[WC] LaYO3 [P3m1]: calculated bandgap energy = 3.99 eV
[HSE06@PBE] TaNbO5 [Pm], +1.5% uniaxial strain along [001]: calculated bandgap energy = 3.74 eV
[HSE06@PBE] triclinic WMoTeSe3 [P1], uniaxial strain ε = -1% along [001]: calculated bandgap energy = 1.30 eV
[PBE0@PBE] hexagonal LaCl3 [P63/m]: calculated bandgap energy = 7.35 eV [experiment: band gap = 7.0 eV]
[DFT-PBE] LiLaTi2O6 [I-42m], at 1.5 GPa: calculated bandgap energy = 2.13 eV
[DFT-PBE] orthorhombic TaWTi2Si4 [Pmm2], -1% equibiaxial strain in (100): calculated bandgap energy = 0.00 eV
[DFT-r2SCAN] hexagonal Ca3VCAs2 [P-6m2]: calculated bandgap energy = 0.00 eV
[HSE06@PBE] trigonal Cd2ZnTe3 [P3m1], -3.6% equibiaxial strain in (0001): calculated bandgap energy = 1.23 eV